formula, symmetry, case, method, remark, result, experiment
ZrS (zirconium sulfide), "P-6m2, #187", in the TiS lattice, PET-OMAD-S (machine-learned potential), -, minimum optical phonon frequency ω_min at the Γ point (imaginary modes negative) 448.4 cm^-1, -
chalcopyrite ZnSiAs2, -, -, GGA-PBE, -, V/N 22.2 Å^3/atom, -
BaCu2S2 (barium copper sulfide), "I4/mmm, #139", -, PW91, -, calculated smallest direct gap 0.540 eV, "BaCu2S2 (α, Pnma): band gap 2.3 eV"
Ba2ZnWO6, Fm-3m, at 2 GPa, HSE06@PBE, -, calculated smallest direct gap 4.963 eV, -
antifluorite Li2Se, -, under uniaxial strain of +1.6% in the [001] direction, GGA-PBE, -, electron band mass 0.38 m₀, -
antifluorite Rb2S, "Fm-3m, #225", under uniaxial strain of +2.25% in the [001] direction, PBE+D4, doubtful, harmonic mean of the directional hole effective masses 2.687 m₀, -
L21-AlNi2Ti, -, -, GGA-PBEsol, -, ρ 6.450 g/cc; mean NN distance 2.524 Å; a 5.828 Å; average nearest-neighbor distance at the 8-coordinate Ni site 2.524 Å, "density 6.38 g/cm³ (DO3), a = 5.87 Å"
intermetallic AgCuAl3, "P3m1, #156", -, SevenNet-0 (machine-learned potential), -, shear modulus (VRH average) 8.14 GPa; aggregate Young's modulus Y (VRH) 23.72 GPa; single-crystal elastic constant C11 112.8 GPa; single-crystal elastic constant C12 90.20 GPa; single-crystal elastic constant C13 79.18 GPa; single-crystal elastic constant C33 113.8 GPa, -
Cd2STe, "P-4m2, #115", -, PET-OMat-S (machine-learned potential), -, V/N 31.0 Å^3/atom, -
ScGaN2 (scandium gallium nitride), "P3m1, #156", (0001) in-plane biaxial strain of -1%, MACE-MPA-0 (machine-learned potential), -, strain energy per atom 1.538 meV atom⁻¹; mean in-plane stress σ_∥ (positive = tensile) -1.933 GPa, -
Mg4AgPd3Sb4, P-43m, -, GGA-PBEsol, -, polycrystalline shear wave velocity 2.178 km s⁻¹; Debye temperature (elastic) 263.6 K, -
tetragonal PtS, -, under an applied pressure of 4 GPa, GGA-PBEsol, -, minimum optical phonon frequency ω_min at the Γ point (imaginary modes negative) 108.4 cm^-1, -